First-principles data

[DFT-PBEsol] AgCuO₃Sb [Pc, No. 7], P = 10 GPa: cell volume per atom = 11.9 Å³ per atom
[PET-OMAD-S+D3(BJ) (machine-learned potential)] C8H6O4 [P-1], at 2 GPa: cell volume per atom = 8.2 Å³ per atom [observed: C8H6O4 (P-1) at ambient pressure: volume = 9.85 Å³/atom (298 K, diffraction)]
[DFT-PBEsol] Ca₄SeSr₂Te₅ [C2/m, No. 12], -1% [010] uniaxial strain: cell volume per atom = 31.7 Å³ per atom
[PBEsol+D3(BJ)] ordered KLi₂Sb₀.₅As₀.₅ [Pmm2, No. 25]: cell volume per atom = 22.7 Å³ per atom
[DFT-r2SCAN] Pd10InHgSe2 [I4/mmm], +2% biaxial strain in the (001) plane: cell volume per atom = 16.8 Å³ per atom
[DFT-r2SCAN] Li2CrF4 [C2/m]: cell volume per atom = 10.8 Å³ per atom
[Stillinger-Weber (force field)] Cd7HgSe7Te [P3m1]: cell volume per atom = 28.5 Å³ per atom
[MACE-MPA-0 (machine-learned potential)] ordered Rb₀.₅Na₀.₅Mg₀.₅Cd₀.₅Bi [Pmm2, No. 25]: cell volume per atom = 34.8 Å³ per atom
[DFT-PBEsol] Nb4GaC3 [P63/mmc], +0.8% biaxial strain in the (0001) plane: cell volume per atom = 12.7 Å³ per atom
[r2SCAN+D3(BJ)] AuP₂ScSe₆ [P3̄1c, No. 163]: cell volume per atom = 24.0 Å³ per atom
[DFT-r2SCAN] Mg2Zn3S2Te3 [R3m], -1% uniaxial strain along [1-100]: cell volume per atom = 26.3 Å³ per atom
[r2SCAN+D4] C₄S₆ [P2₁/c, No. 14], P = 1.5 GPa: cell volume per atom = 17.2 Å³ per atom